First-principles data

According to LDA, a substitutional carbon impurity at the nitrogen site in V₃GeN (space group Cmcm, no. 63) (on 1 of 6 sublattice sites) has a density of states within about 0.4 eV of the Fermi level of 0.797 states/eV per atom.
According to HSE06, GaAs has a computed smallest direct gap of 1.288 eV. Experiment gives it a band gap of 1.4 eV (cubic, 298 K).
At the PBE level, trigonal NbLiO₃ shows a volume of 10.9 Å³ per atom. In experiments on it, the volume is 10.62 Å³/atom (293 K, diffraction).
At the PBEsol level, Zn2SeS (space group Pmn21) shows an energy of formation of -0.73 eV per atom.
At the PBE level, a two-dimensional (2D) nanosheet of ordered InSe₀.₅S₀.₅ (remark: doubtful) shows an ionization potential of 6.09 eV.
At the r²SCAN+D4 level, the (001) surface of Th2CeO6 (space group Immm) (5.8 Å film) shows a surface energy of 1.60 J/m².
According to PBE+D3, neutral interstitial oxygen in ordered Ge₀.₂₅Si₀.₇₅O₂ (space group C2, no. 5) (supercell size: 24 atoms) has a computed widest gap near the Fermi level of 3.878 eV and a computed gap between filled and empty levels of 3.878 eV.
According to PBEsol, a neutral missing carbon atom in MoTaC₂ (space group P-6m2, no. 187) (36-atom cell, chemical potentials of the pure elements) has a defect formation energy of 1.32 eV.
According to r2SCAN, a substitutional chromium impurity at the tin site in SnRuBa₂O₆ (space group P4/mmm, no. 123) (on 1 of 4 sublattice sites) has a density of states within about 0.4 eV of the Fermi level of 0.267 states/eV per atom, a spin polarisation near the Fermi level of -20.38 % and a largest spin moment on one atom of 2.117 μB.
At the PBE+D3(BJ) level, PtTe (space group R-3m, no. 166) shows a density of states within about 0.4 eV of the Fermi level of 0.455 states/eV per atom.
At the PBEsol level, a substitutional indium impurity at the cadmium site in wurtzite CdO (-1% (0001) epitaxial strain, dopant fraction 1/18) shows a lattice constant a of 3.601 Å, a mean distance from the doped site to its 4 nearest neighbours of 2.085 Å and a change in volume per atom of 0.098 %.
According to PBE, the (010) surface of TiPdSi2 (space group Pmc21) (14.4 Å film) has a density of states within about 0.2 eV of the Fermi level of 0.598 states/eV per atom.
According to PBE, LaPt5 (space group P6/mmm) (remark: doubtful: it includes the strain energy of another functional's geometry) has an energy of formation of -0.72 eV per atom.
At the BLYP level, Ga₂AlIn₃Cu₆O₁₂ (space group P-31m, no. 162) shows an energy of formation of -1.34 eV per atom.
At the Vashishta (force field) level, the (001) α-cristobalite SiO₂ surface (space group P4₁2₁2, no. 92) (8.9 Å thick layer) shows a surface energy of 0.32 J/m². Experimentally, SiO2 (phase not stated) has a mean surface energy of 0.307 J/m² (silica).
At the PBEsol level, WC (space group Fm-3m) shows a volume of 10.3 Å³ per atom. Measurements on WC (P-6m2) find a volume of 10.32 Å³/atom (diffraction).
According to PBEsol, a neutral missing gallium atom in zinc-blende GaN (space group F-43m, no. 216) (supercell size: 32 atoms) has a net spin moment of the cell of 3 μB and a largest spin moment on one atom of 0.449 μB.
At the PBEsol level, Cu₂CoRu (space group P3m1, no. 156) shows a lowest optical phonon at the zone centre (negative if imaginary) of 93.04 cm⁻¹.
At the PBEsol level, ordered In₀.₈Al₀.₂As₀.₂Sb₀.₈ (space group Cm, no. 8) shows a computed gap between filled and empty levels of 0.000 eV.
At the PET-OMAD-S+D3(BJ) (machine-learned potential) level, the (100) Ta₂CaO₆ surface (space group P4₂/mnm, no. 136) (9.8 Å thick layer) shows a surface energy of 1.28 J/m².
According to PBEsol, a substitutional antimony impurity at the tin site (site 1 of 2) in HfSn₂GeN₄ (space group Cm, no. 8) (25% Sb doping) has a lattice constant a of 9.368 Å, a lattice constant b of 5.792 Å, a lattice constant c of 5.252 Å, a mean distance from the doped site to its 3 nearest neighbours of 2.178 Å and a change in volume per atom of -1.147 %.
At the PBEsol level, Al₆As₂PSb₃ (space group P31m, no. 157) shows a lattice constant a of 7.176 Å and a lattice constant c of 6.839 Å.
At the r²SCAN+rVV10 level, a two-dimensional (2D) nanosheet of bulk Janus 3R-MoSSe (N = 3 layers) (remark: doubtful) shows an electron affinity of 5.83 eV.
According to AM05, ordered PbSe₀.₅S₀.₅ (space group P4/mmm, no. 123) has a shear modulus (Hill average) of 30.27 GPa, a Young's modulus (Hill average) of 76.22 GPa, an energy of mixing from PbS and PbSe in the Fm-3m structure of 14.11 meV/atom, a Poisson's ratio (Hill average) of 0.259, a longitudinal speed of sound in a polycrystal of 3.455 km/s and a transverse speed of sound in a polycrystal of 1.970 km/s.
According to PBE, ordered HgS₀.₆Te₀.₄ (space group R3m, no. 160) has a volume of 30.7 Å³ per atom.
At the PBEsol level, the (11-20) W₂TiCN₂ surface (space group P-6m2, no. 187) (7.2 Å thick layer) shows a density of states within about 0.2 eV of the Fermi level of 0.559 states/eV per atom.
According to PBE, a substitutional carbon impurity at the nitrogen site (site 5 of 8) in ordered Si₂.₅Ge₀.₅N₄ (space group Cc, no. 9) (on 1 of 16 sublattice sites) has a net spin moment of the cell of 0.999 μB and a largest spin moment on one atom of 0.373 μB.
At the PET-OMAD-S (machine-learned potential) level, SnSi4C2Ge3 (space group Cm) shows a bulk modulus of 101 GPa.
According to PBEsol, the (110) face of diamond (C) (H-passivated thin film, t = 11.4 Å) (remark: doubtful: it includes the strain energy of another functional's geometry) has a surface energy relative to the bulk and H2 molecules of -0.835 J/m².
At the PBEsol level, Nb₃S₄ (space group P6₃/m, no. 176) (remark: doubtful) shows a density of states within about 0.4 eV of the Fermi level of 0.387 states/eV per atom.
According to PBE, HfTiSi4 (space group P2/c) has a density of states within about 0.4 eV of the Fermi level of 0.338 states/eV per atom.
According to rev-vdW-DF2, ordered W₀.₂₅Mo₀.₇₅Se₁.₅Te₀.₅ (space group P3m1, no. 156) has a computed widest gap near the Fermi level of 0.678 eV and a computed gap between filled and empty levels of 0.678 eV.